With HSEsol, we obtain for rhombohedral sulfur [R-3, rhombohedral] a calculated bandgap of 3.2 eV. Experimentally, S (Fddd) has a band gap of 2.65 eV (direct).
Calculations on NaCl-type gadolinium arsenide with AM05 yield an E_form of -1.5 eV/atom. In the lab, GdAs (Fm-3m) shows a formation enthalpy of -74.4 kcal/mol (NaCl structure).
With DFT-r2SCAN, we obtain for BiCuOSe [P4/nmm] a second-order elastic constant C66 of 43.7 GPa.
Calculations on Sr2(VO)3(SeO3)5 [Pnma] with r²SCAN+U yield an average volume per atom of 15 Å³/atom. Experimentally, Sr2(VO)3(SeO3)5 (Pnma) has a volume of 14.57 Å³/atom (293 K, diffraction).
Calculations on rhombohedral boron carbide (at the r2SCAN geometry) with CAM-B3LYP yield a calculated bandgap of 5.5 eV. In experiments on B4C (R-3m), the band gap is 2.0 eV (icosahedral).
Calculations on BaH2 [Pnma] with SCAN yield a calculated bandgap of 3.3 eV.
Calculations on Fe4O5 [Cmcm, orthorhombic] with PBE0 yield a magnetic moment of 0.5 μB/atom.
Calculations on spinel cobalt(II,III) oxide with BLYP yield a second-order elastic constant C33 of 284 GPa, a second-order elastic constant C44 of 96.6 GPa and a second-order elastic constant C66 of 96.6 GPa.
Calculations on pseudobrookite magnesium dititanate with LAK yield a cell parameter a of 3.740 Å, a b lattice parameter of 9.774 Å and a cell length c of 10.075 Å. When it is measured, a = 3.745, b = 9.749, c = 9.991 Å (powder XRD, on the paper's own axes).
Calculations on cubic iron germanide with vdW-DF2 (remark: in its own antiferromagnetic order) yield a magnetic moment of 0.0 μB/atom. When it is measured, the saturation moment per atom is 0.5 μB (B20, bulk, field-saturated helimagnet).
Calculations on B1 titanium carbide with DFT-r2SCAN yield a cohesive energy (Ec) of 7.13 eV/atom. Experimentally, it has a cohesive energy of 328 kcal/mol.
With HSE06+D3, we obtain for cubic boron arsenide an electronic contribution to the dielectric constant of 8.82.
With HSEsol, we obtain for B33 NiZr a Debye temperature of 298 K. Experimentally, it has a Debye temperature of 270 K (CrB type).
With RPBE, we obtain for Li2MoO6Te [P2_1/c, monoclinic] a cell parameter a of 5.494 Å, a b lattice parameter of 13.732 Å, a cell length c of 8.663 Å and a lattice angle β of 123.95 °.
With DD-r²SCANH with spin-orbit coupling, we obtain for chalcopyrite copper aluminum diselenide [I-42d, tetragonal] (at the r2SCAN geometry) a calculated bandgap of 2.5 eV. In experiments on it, the band gap is 2.67 eV (chalcopyrite, 298 K).
With revPBE+D3, we obtain for beta-potassium hexafluoroaluminate [I4/m, tetragonal] an average volume per atom of 16 Å³/atom.